DFT results

Zr3TaV8 [R3m]; r2SCAN; density 7.427 g/cm^3; avg. NN distance rNN 2.675 Å; unit cell dimension a 5.074 Å; lattice constant c 25.94 Å; avg. NN distance at the V site (6 neighbors) 2.574 Å
Al3P2Sb [Immm]; r2SCAN; density 3.949 g/cm^3; avg. NN distance rNN 2.490 Å; unit cell dimension a 3.583 Å; b-axis lattice constant 5.340 Å; lattice constant c 11.63 Å; avg. NN distance at the P site (6 neighbors) 2.574 Å
Zr3S2Se4 [P3m1]; r²SCAN+D3(BJ); density 4.910 g/cm^3; avg. NN distance rNN 2.633 Å; unit cell dimension a 3.746 Å; lattice constant c 18.19 Å; avg. NN distance at the Zr site (6 neighbors) 2.647 Å
magnesium antimonate [P-31m]; HSE06; density 5.743 g/cm^3; avg. NN distance rNN 2.008 Å; unit cell dimension a 5.168 Å; lattice constant c 4.547 Å; avg. NN distance at the Sb site (6 neighbors) 1.987 Å [observed: a = 5.116, c = 4.538 Å (powder XRD); MgSb2O6 (byströmite, P42/mnm): density 5.99 g/cm³ (calculated from X-ray cell)]
Ca3VN3 [Cmcm]; PBEsol; density 3.264 g/cm^3; avg. NN distance rNN 2.066 Å; unit cell dimension a 8.426 Å; b-axis lattice constant 10.26 Å; lattice constant c 5.019 Å; avg. NN distance at the V site (3 neighbors) 1.799 Å [observed: a = 8.536, b = 10.377, c = 5.064 Å (diffraction, on the paper's own axes)]
AlPS2Se2 [P1]; PBEsol; density 3.261 g/cm^3; avg. NN distance rNN 2.151 Å; unit cell dimension a 5.670 Å; b-axis lattice constant 5.679 Å; lattice constant c 5.881 Å; avg. NN distance at the Al site (4 neighbors) 2.346 Å
Sr2CaB6O12 [R-3]; HSE06; density 3.132 g/cm^3; avg. NN distance rNN 1.517 Å; unit cell dimension a 6.984 Å; lattice constant c 17.78 Å; avg. NN distance at the Sr site (9 neighbors) 2.749 Å
Hf4ZrSe8Te2 [P3m1]; r²SCAN+rVV10; density 7.095 g/cm^3; avg. NN distance rNN 2.700 Å; unit cell dimension a 3.798 Å; lattice constant c 31.70 Å; avg. NN distance at the Zr site (6 neighbors) 2.696 Å
Ti5W [Amm2]; r2SCAN; density 6.943 g/cm^3; avg. NN distance rNN 2.760 Å; unit cell dimension a 4.468 Å; b-axis lattice constant 3.244 Å; lattice constant c 13.97 Å; avg. NN distance at the W site (12 neighbors) 2.873 Å
Mn6Bi2P [P-62m]; r2SCAN; density 8.206 g/cm^3; avg. NN distance rNN 2.517 Å; unit cell dimension a 6.953 Å; lattice constant c 3.763 Å; Mn-site bond distance averaged over the first neighbor shell 2.767 Å
AuScTe2 [I-42d]; HSE06; density 6.223 g/cm^3; avg. NN distance rNN 2.774 Å; unit cell dimension a 6.357 Å; lattice constant c 13.13 Å; avg. NN distance at the Au site (4 neighbors) 2.765 Å
Hf2CrIr2CuGa2 [P-4m2]; PBEsol; density 13.77 g/cm^3; avg. NN distance rNN 2.687 Å; unit cell dimension a 4.397 Å; lattice constant c 6.212 Å; avg. NN distance at the Hf site (8 neighbors) 2.692 Å
NaAlCr2O8 [C2/m]; HSE06; density 2.974 g/cm^3; avg. NN distance rNN 1.715 Å; unit cell dimension a 8.519 Å; b-axis lattice constant 5.363 Å; lattice constant c 6.891 Å; β (conventional cell) 90.37 °
CS2 [Pnma]; HSE06+D3; density 1.413 g/cm^3; avg. NN distance rNN 1.542 Å; unit cell dimension a 8.970 Å; b-axis lattice constant 6.871 Å; lattice constant c 5.806 Å; S-site bond distance averaged over the first neighbor shell 1.542 Å [observed: CS2 (Cmce): density 1.554 g/cm³]
Ag2HgSnS2Se2 [P1], P1 order with 50% unlike pairs; r2SCAN; density 5.936 g/cm^3; avg. NN distance rNN 2.492 Å; unit cell dimension a 7.404 Å; b-axis lattice constant 8.349 Å; lattice constant c 11.09 Å
Ni2ZnSn4 [R-3m]; r2SCAN; density 8.027 g/cm^3; avg. NN distance rNN 2.593 Å; unit cell dimension a 4.270 Å; lattice constant c 25.85 Å; avg. NN distance at the Ni site (8 neighbors) 2.643 Å
Sc4Ti2N [I4/mmm]; r2SCAN; density 3.297 g/cm^3; avg. NN distance rNN 2.428 Å; unit cell dimension a 4.305 Å; lattice constant c 15.74 Å; avg. NN distance at the Ti site (9 neighbors) 3.194 Å
BaHfPb2O6 [F-43m]; HSE06; density 9.360 g/cm^3; avg. NN distance rNN 2.242 Å; unit cell dimension a 8.370 Å; avg. NN distance at the Ba site (12 neighbors) 2.959 Å
Ru3CoNiCu5 [P4mm], at 8 GPa; PBEsol; density 10.64 g/cm^3; avg. NN distance rNN 2.479 Å; Cu-site bond distance averaged over the first neighbor shell 2.651 Å
CdPb5S2Se4 [P1]; r2SCAN; density 7.609 g/cm^3; avg. NN distance rNN 2.859 Å; unit cell dimension a 6.167 Å; b-axis lattice constant 7.367 Å; lattice constant c 8.515 Å; avg. NN distance at the Pb site (4 neighbors) 3.002 Å
Mg3Y3PtAuAl [P-6]; PBEsol; density 6.347 g/cm^3; avg. NN distance rNN 2.834 Å; unit cell dimension a 7.673 Å; lattice constant c 3.893 Å; avg. NN distance at the Au site (6 neighbors) 2.738 Å
HfWCSi [R3m]; r2SCAN; density 11.74 g/cm^3; avg. NN distance rNN 2.290 Å; unit cell dimension a 3.243 Å; lattice constant c 18.75 Å; avg. NN distance at the Hf site (3 neighbors) 2.245 Å
Rb3K2CuAsP [R-3m], R-3m order with 100% unlike pairs; HSE06; density 3.230 g/cm^3; avg. NN distance rNN 3.020 Å; unit cell dimension a 5.815 Å; lattice constant c 53.09 Å
Cs2AuIrCl6 [Fm-3m]; HSE06; density 5.348 g/cm^3; avg. NN distance rNN 2.667 Å; unit cell dimension a 10.25 Å; avg. NN distance at the Au site (6 neighbors) 2.745 Å